First-principles data

Calculations on ScInN2 (space group P4/mmm) (+5.4% shear strain between [001] and [110]) with GGA-PBEsol yield a bulk modulus of 195 GPa.

Calculations on TiWC$_{2}$ (space group Pmm2) with r²SCAN yield a density of states within about 0.2 eV of the Fermi level of 0.697 states/eV per atom, a mean Fermi velocity of 2.834 10⁵ m/s, a shear modulus (Hill average) of 134.5 GPa, a Young's modulus (Hill average) of 348.4 GPa, a Drude plasma energy (mean over directions) of 4.285 eV and a resistivity times mean free path, ρλ (mean over directions) of 9.737 10⁻¹⁶ Ω m².

Calculations on PbAg2S2 (space group P-3m1) with vdW-DF-C09 yield a volume of 21.5 Å³/atom.

With WC, we obtain for antifluorite Na$_{2}$Te (under biaxial strain of -2.4% in the (001) plane, other dimensions fixed) a mean electron effective mass of 0.22 m_e.

With GGA-PBEsol, we obtain for rock salt HfC a density of states within about 0.4 eV of the Fermi level of 0.151 states/eV per atom, a Drude plasma energy (mean over directions) of 3.555 eV and a resistivity times mean free path, ρλ (mean over directions) of 27.04 10⁻¹⁶ Ω m².

Calculations on AlAgRuPt (space group F$\bar{4}$3m) with GGA-PBEsol yield a bulk modulus of 206 GPa.

With PBE+D3(BJ), we obtain for AuAlGa (space group F-43m) (1 + 1 superlattice) a formation energy of -0.29 eV/atom.

Calculations on HfNbC2 (space group P4/mmm) with PET-OMAD-S (machine-learned potential) yield a transverse speed of sound in a polycrystal of 3.884 km/s and an elastic Debye temperature of 567.0 K.

With HSE06@PBE, we obtain for zinc blende AlAs (space group F$\bar{4}$3m) (at a pressure of 2 GPa) a calculated smallest direct gap of 3.040 eV. Experimentally, AlAs (zinc blende, F-43m) at ambient pressure has a smallest direct gap of 3.03 eV (300 K).

With HSE06@PBE, we obtain for cubic Li$_{3}$Sb (biaxially strained by -1.6% in the (001) plane) a calculated smallest direct gap of 3.138 eV. In experiments on Li3Sb (Fm-3m), the smallest direct gap is 3.1 eV (film, optical).

With GGA-PBEsol, we obtain for ZnSiN$_{2}$ (space group P3m1) a hole mass (harmonic mean over directions) of 0.638 m_e, a shear modulus (Hill average) of 94.88 GPa, a Young's modulus (Hill average) of 243.2 GPa, an elastic constant C11 of 321.7 GPa and an elastic constant C12 of 126.8 GPa.

With revTPSS, we obtain for ordered Sr$_{0.5}$Ca$_{0.5}$Mg$_{2}$Sb$_{2}$ (space group C2/m) a hole mass (harmonic mean over directions) of 0.235 m_e and an energy of mixing from CaMg2Sb2 and SrMg2Sb2 in the P-3m1 structure of 3.664 meV/atom.

With GFN1-xTB (tight binding), we obtain for Ti (space group P6/mmm) (biaxially strained by -1% in the (0001) plane) a volume of 18.0 Å³/atom. Measurements on unstrained Ti (P63/mmc) find a volume of 17.66 Å³/atom (diffraction).

With GGA-PBE, we obtain for Al$_{2}$Hf (space group I4/mmm) a density of states within about 0.2 eV of the Fermi level of 0.442 states/eV per atom and a mean Fermi velocity of 5.693 10⁵ m/s.

With PW91, we obtain for MgGeN2 (space group R-3m) a hole mass (harmonic mean over directions) of 0.706 m_e.

Calculations on Cu$_{2}$MoTi (space group P4mm) with GGA-PBEsol yield a formation energy of 0.09 eV/atom.

With MACE-MPA-0 (machine-learned potential), we obtain for ordered Cs$_{0.5}$Rb$_{0.5}$O$_{3}$Br (space group R3m) (remark: doubtful: it relaxed to a cell whose proportions differ from the given one's by over 8%) a volume of 21.4 Å³/atom.

With GGA-PBE, we obtain for Al$_{3}$Mo$_{2}$ (space group I4/mmm) (in the unit cell of Ru$_{2}$Al$_{3}$) a density of states within about 0.2 eV of the Fermi level of 0.763 states/eV per atom.

With r²SCAN, we obtain for c-BAs (at a pressure of 2.5 GPa) a volume of 13.5 Å³/atom. In experiments on BAs (F-43m) at ambient pressure, the volume is 13.63 Å³/atom (diffraction).

Calculations on MoRuTi$_{2}$ (space group P4/mmm) with GGA-PBEsol yield a bulk modulus of 210 GPa.

With r2SCAN+rVV10, we obtain for fluorite CaF$_{2}$ (biaxially strained by -1% in the (001) plane) a mean electron effective mass of 0.56 m_e.

Calculations on Heusler ScPd2Al (space group Fm-3m) with PET-OMAD-S (machine-learned potential) yield a formation energy of -0.95 eV/atom.

Calculations on wurtzite ZnS (space group P63mc) with GGA-PBEsol yield a shear modulus (Hill average) of 34.01 GPa, a Young's modulus (Hill average) of 89.24 GPa, an elastic constant C11 of 126.7 GPa, an elastic constant C12 of 60.15 GPa and an elastic constant C13 of 46.74 GPa. Experiment gives ZnS (P63mc) a shear modulus of 33.3 GPa (single crystal), a Young's modulus of 87.3 GPa (single crystal), a C11 of 124 GPa (wurtzite (2H), single crystal, 298 K), a C12 of 60 GPa (wurtzite (2H), single crystal, 298 K) and a C13 of 50.9 GPa.

With revPBE, we obtain for ordered Ta$_{0.5}$Nb$_{0.5}$N (space group P$\bar{6}$m2) (superlattice with 2/2 periodicity) a calculated band gap of 0.00 eV.

Calculations on AlH3 (space group R-3c) with revPBE+D3(BJ) yield a calculated band gap of 2.87 eV. Experiment gives it an optical gap of 3.72 eV (powder, UV-vis diffuse reflectance absorption edge).

Calculations on rock salt MgO (biaxially strained by -0.5% in the (001) plane) with GGA-PBE yield a calculated smallest direct gap of 4.766 eV. Experiment gives unstrained MgO (rock salt, Fm-3m) a band gap of 7.83 eV.

Calculations on c-BN (at a pressure of 2 GPa) with PBEsol on HSE06 bands+SOC yield an electron mobility at 300 K (mean over directions) of 1197 cm²/(V s) and a hole mobility at 300 K (mean over directions) of 358.8 cm²/(V s). Experiment gives BN (cubic, F-43m) a hole mobility of 500 cm²/(V s) (5e+18 carriers per cm³, Hall mobility, p-type). Experiment gives BN (cubic, F-43m) at ambient pressure an electron mobility of 200 cm²/(V s) (300 K).

Calculations on Ga2AlN3 (space group P3m1) (+3% biaxial strain in the (0001) plane) with GGA-PBEsol yield a hole mass (harmonic mean over directions) of 0.451 m_e, a shear modulus (Hill average) of 106.1 GPa, a Young's modulus (Hill average) of 259.4 GPa, an elastic constant C11 of 317.6 GPa and an elastic constant C12 of 75.68 GPa.

With GGA-PBEsol, we obtain for Al$_{2}$BP$_{3}$ (space group P3m1) (biaxially strained by -2.4% in the (0001) plane) a lowest optical phonon at the zone centre (negative if imaginary) of 84.51 cm⁻¹, a mean lattice thermal conductivity at 300 K of 39.54 W/(m K), a lattice thermal conductivity across the c axis at 300 K of 41.73 W/(m K), a lattice thermal conductivity along the c axis at 300 K of 35.17 W/(m K) and a mean lattice thermal conductivity at 300 K with a single isotope of each element of 39.79 W/(m K).

With GGA-PBEsol, we obtain for GaB$_{2}$N$_{2}$P (space group I$\bar{4}$m2) (remark: doubtful) a static dielectric constant of 11.7.

With GGA-PBE, we obtain for AgRb$_{3}$Br$_{4}$ (space group Pm$\bar{3}$m) (remark: doubtful: the cell and its end members may not have kept one structure) an energy of mixing from RbBr and AgBr in the Fm-3m structure of 98.32 meV/atom.

Calculations on beta-BiKS$_{2}$ with GLLB-SC yield a mean electron effective mass of 0.32 m_e.